Computed values

formula  symmetry  case  method  remark  result  lab value
TaCrS$_4$  P$\bar{6}$m2, hexagonal  under 1 GPa  LDA (VWN)  -  density of states N(E) averaged over approximately E$_F$ ± 0.2 eV 0.437 states/eV per atom  -
h-boron nitride  P6$_3$/mmc, hexagonal  -3% biaxial strain parallel to (0001), zero out-of-plane strain  GW (G0W0@PBE)  -  computed VBM–CBM gap 5.48 eV  unstrained BN (hexagonal, P63/mmc): band gap = 6.4 eV (approximate)
Ca2TiMoO6  Fm-3m  -  PBE  -  ΔH$_f$ -2.72 eV per atom  -
Mg2Hg2SSeTe2  P4mm  -  rev-vdW-DF2  -  ΔH$_f$ -0.54 eV per atom  -
beta-tin(II) selenide  -  -  r2SCAN+rVV10  -  energy relative to the Pnma phase 13.07 meV atom⁻¹  -
NiIn$_2$F$_4$  I4/mmm, tetragonal  -  PBEsol  not the ground state  directionally averaged hole effective mass (harmonic mean) 2.028 mₑ; max. atomic spin moment m$_s$ 1.636 μ_B  -
TiSe  P63/mmc  +2.4% biaxial strain in the (0001) plane  vdW-DF-C09  -  softest optical mode frequency at q = 0 (negative if unstable) 172.0 cm^-1  -
PdAu4Cu3Sn4  C2/m  at 3 GPa  PET-OMat-S (machine-learned potential)  -  mean atomic volume 18.3 A^3/atom  -
SnSi5C4Ge2  Cm  +2.25% biaxial strain in the (010) plane, other dimensions held  r2SCAN  doubtful  E$_{strain}$ 15.57 meV atom⁻¹  -
Cd$_3$S$_2$Se  Cm, monoclinic  -  PBEsol  -  average electron effective mass 0.09 mₑ  -
FeBaO$_3$  Pm$\bar{3}$m, cubic  -  LDA  -  mean atomic volume 11.6 A^3/atom  FeBaO3 (R3m): volume = 13.08 Å³/atom (293 K, diffraction)
CuAu-ordered Ga$_2$SbAs  -  -  SevenNet-l3i5+D3(BJ) (machine-learned potential)  -  ΔH$_f$ -0.18 eV per atom  -
K2AuF5  Cmcm  -  PBE+D3(BJ)  doubtful  static dielectric constant ε$_0$ 4.4  -
cubic BaTiO3  Pm-3m  +1% uniaxial strain along [001]  LDA  doubtful: the differences between the cells may be largely numerical noise or rounding  directionally averaged hole effective mass (harmonic mean) 1.073 mₑ  -
In$_3$LaB$_4$O$_{12}$  R32, rhombohedral  -  SevenNet-l3i5 (machine-learned potential)  -  G$_{Hill}$ 30.55 GPa; VRH-averaged elastic modulus E 85.43 GPa; stiffness matrix element C11 236.3 GPa; stiffness matrix element C12 155.9 GPa; stiffness matrix element C13 95.05 GPa; stiffness matrix element C33 154.7 GPa  -
MgZn2-type Ru$_2$Zr  -  -  r2SCAN  -  ρ 9.909 g/cm³; average nearest-neighbor distance 2.690 angstrom; cell parameter a 5.146 angstrom; c-axis lattice parameter 8.576 angstrom; average distance from the Zr site to its 16 nearest neighbors 3.068 angstrom  a = 5.144, c = 8.504 Å (C14)
Ti$_3$GeO$_8$  Cmmm, orthorhombic  +2.4% biaxial strain parallel to (010), zero out-of-plane strain  GFN1-xTB (tight binding)  doubtful  average electron effective mass 1.68 mₑ  -
Rb4Cd2CS2  P4/mmm  -  PET-MAD-S 1.6 (machine-learned potential)  -  mean atomic volume 30.1 A^3/atom  -
Co$_3$Pd  Cmmm, orthorhombic  -  TPSS  -  average band velocity magnitude at E$_F$ 2.792 10⁵ m/s; spin polarization around the Fermi energy -76.10 %; max. atomic spin moment m$_s$ 1.822 μ_B  -
SnCu$_2$Ag  P$\bar{6}$m2, hexagonal  biaxial ε$_∥$ = +0.8%, (0001) plane  PBEsol  -  density of states N(E) averaged over approximately E$_F$ ± 0.2 eV 0.410 states/eV per atom; average band velocity magnitude at E$_F$ 9.429 10⁵ m/s; E$_{strain}$ 1.138 meV atom⁻¹; mean in-plane stress (negative in compression) 1.221 GPa  -
rutile titania  P4$_2$/mnm, tetragonal  biaxial ε$_∥$ = +1%, (001) plane  r2SCAN+D3(BJ)  -  E$_{strain}$ 2.481 meV atom⁻¹; mean in-plane stress (negative in compression) 3.793 GPa  -
Mn$_2$Na$_2$O$_3$  P4$_3$2$_1$2, tetragonal  -  PBE+U  -  ΔH$_f$ -1.80 eV per atom  -
SnIn$_3$  Cmmm, orthorhombic  -  revPBE  -  density of states N(E) averaged over approximately E$_F$ ± 0.2 eV 0.463 states/eV per atom; average band velocity magnitude at E$_F$ 9.716 10⁵ m/s  -
BaSrTi$_2$O$_6$ (BST 50/50)  P4mm, tetragonal  biaxial ε$_∥$ = -1.6%, (001) plane  rigid-ion Morse (force field)  doubtful  E$_{strain}$ 4.845 meV atom⁻¹; mean in-plane stress (negative in compression) -3.982 GPa  -